Calculated properties

HSE06+D3 run on C6H4F4Cl2N2 (P-1) finished: average volume per atom = 13.3 A^3/atom
GFN1-xTB (tight binding) run on 87R-CSi, under uniaxial strain of +1.5% in the [1-100] direction finished: calculated bandgap energy = 2.21 eV; vs measured: unstrained CSi (hexagonal, P63mc): band gap = 3.26 eV
LDA run on B4CrW3 (Imm2) (remark: doubtful: it includes the strain energy of another functional's geometry) finished: formation energy from the elements = -0.48 eV per atom
vdW-DF-cx run on HfGa2-type Al2Ti finished: calculated bandgap energy = 0.00 eV
HSE06+D3 run on C10H14O4Pt (P-1), -0.8% biaxial strain in the (001) plane finished: average volume per atom = 9.2 A^3/atom; vs measured: unstrained C10H14O4Pt (P-1): volume = 9.54 Å³/atom (200 K, diffraction)
r2SCAN+D3(BJ) run on Cu2MgO4Zn (Pmm2) finished: average volume per atom = 10.6 A^3/atom
HSE06 run on Al4Rh2Ru (R3m), +2% (0001) biaxial strain (remark: doubtful: the average over energy may be far from the value at the Fermi level itself, and can even change the other way) finished: near-Fermi-level density of states (DOS, window half-width ≈ 0.2 eV) = 0.569 states/eV per atom
r²SCAN run on pyrite-type P2Pt finished: average volume per atom = 15.6 A^3/atom; vs measured: volume = 15.40 Å³/atom (diffraction)
PBEsol run on Al5Cu4Ir (P4/mmm) finished: B0 = 140 GPa
PBEsol run on Cu2GdO8Y3 (Amm2) finished: near-Fermi-level density of states (DOS, window half-width ≈ 0.4 eV) = 0.121 states/eV per atom, degree of spin polarisation around EF = 6.80 %, largest local magnetic moment (spin contribution) = 6.838 μ_B
r²SCAN run on Al2B6Cr6Ga (C2/m) finished: shortest Al nearest-neighbour distance = 2.249 Å, maximum first-shell bond length around aluminum = 2.249 Å
HSE06+D3(BJ) run on Hf3SSe9Zr2 (P3m1) finished: calculated bandgap energy = 1.01 eV
r2SCAN+D3(BJ) run on Ga2In4Se3Te3 (P3m1), -2.4% (0001) biaxial strain finished: calculated bandgap energy = 1.00 eV
PBEsol run on Nb2O12Y5 (C2/m), -2% (001) biaxial strain finished: average volume per atom = 12.9 A^3/atom
HSE06 run on BGaNa2O4 (I-4) finished: lowest Γ-point phonon frequency excluding acoustic modes (imaginary reported as negative) = 122.3 cm-1
LDA run on CrCuTe2 (Cm) (remark: not the ground state; doubtful: it includes the strain energy of another functional's geometry) finished: formation energy from the elements = 0.07 eV per atom